Calculated properties

compound  symmetry  case  method  remark  result  experiment
SrCa₅S₂Se₄  C2/m  -  DFT-HSE06  -  theoretical VBM–CBM gap 3.04 eV  -
Cs₄AuCuAs₂  C2/m  -  GLLB-SC  -  theoretical VBM–CBM gap 2.41 eV  -
ThCr2Si2-type LaCo₂P₂  -  at a pressure of 6 GPa  r2SCAN+SOC  -  magnetic moment 0.26 Bohr magnetons per atom  LaCo2P2 (tetragonal, I4/mmm) at ambient pressure: saturation moment per atom = 0.156 μB (magnetic measurement)
MgAl₂SnO₆  R3  +1% isotropic strain within the (0001) plane  PBE0-1/3  -  theoretical VBM–CBM gap 6.57 eV  -
magnesium tantalate  C2/m  -  DFT-HSE06  -  theoretical VBM–CBM gap 6.16 eV  MgTa2O6 (P42/mnm): optical gap = 4.28 eV (at an unstated temperature, from the absorption edge in transmission, on a single crystal)
BaMg₂P₂O₈  P3̄  -  DFT-PBEsol  -  single-crystal elastic constant C33 102.2 GPa; single-crystal elastic constant C44 21.44 GPa; νH 0.351; aggregate compressional wave velocity VP 5.759 km/s; polycrystalline shear wave velocity 2.758 km/s; elastic Debye temperature θD 372.4 K  -
Ba₂SrO₃  Cmcm  at a pressure of 3 GPa  PET-OMat-S (machine-learned potential)  -  average volume per atom 19.3 Å³/atom  -
Hf4InGa  C2/m  -  DFT-r2SCAN  doubtful: it relaxed to a cell whose proportions differ from the given one's by over 8%; without LO-TO splitting  highest optical phonon frequency at Γ 190 1/cm  -
PbRu₂O₆  P3̄1m  -  DFT-r2SCAN  -  average volume per atom 13.3 Å³/atom  -
CuAu-ordered CuInS2  P-4m2  +0.5% biaxial strain in the (001) plane  BEEF-vdW  -  strain energy Es 0.240 meV atom⁻¹; mean in-plane stress (negative in compression) 0.347 GPa  -
Ti₂WIn  P4/mmm  -  HISS  -  DOS within ~0.2 eV of EF 0.398 states/eV per atom; ⟨vF⟩ 4.912 10⁵ m/s  -
YAl₃N₄  I4̄2m  -  DFT-PBEsol  -  average volume per atom 12.0 Å³/atom  -